DFT results

crystal	symmetry	system	theory	remark	volume per atom [Å³ per atom]	lab value
Sb3Ga4As7	R3m	-	PET-MAD-S 1.6 (machine-learned potential)	doubtful: the cells may differ in a second way, such as a distortion that only some of them made, so their differences needn't come from the stated change	24.6	-
wurtzite CdTe	P63mc	-	bond-order (force field)	-	34.1	CdTe (F-43m): volume 34.01 Å³/atom (diffraction)
CsCl-type MgRh	Pm-3m	-	PET-MAD-S 1.6 (machine-learned potential)	-	14.7	volume 14.88 Å³/atom (diffraction)
alpha-trisilicon tetranitride	P31c	biaxially strained by -1% in the (10-10) plane	PBEsol	-	10.4	unstrained Si3N4 (P31c): volume 10.49 Å³/atom (diffraction)
Sc2Ge2Te5	P-3m1	+0.75% biaxial strain in the (0001) plane	rev-vdW-DF2	-	28.8	-
tetragonal As1 O8 P1 Sc2	I-4m2	biaxially strained by -0.75% in the (001) plane	r2SCAN	-	11.0	-
orthorhombic Cd1 S1 Se1 Zn1	I212121	-	Stillinger-Weber (force field)	-	23.7	-
CaCu5-type LaCu5	P6/mmm	-	CHGNet 0.3.0 (machine-learned potential)	-	15.8	-
h-boron nitride	-	-	PBE+rVV10L	-	9.4	volume 9.04 Å³/atom (diffraction)
ScYTi2O6	R32	at 4.5 GPa	PBEsol	-	10.7	-
monoclinic Pt1 S4 Ta1	P2/m	-	PBE+D3(BJ)	-	19.1	-
monoclinic rubidium hydroxide	P21/m	biaxially strained by -0.75% in the (010) plane	LDA	-	14.8	-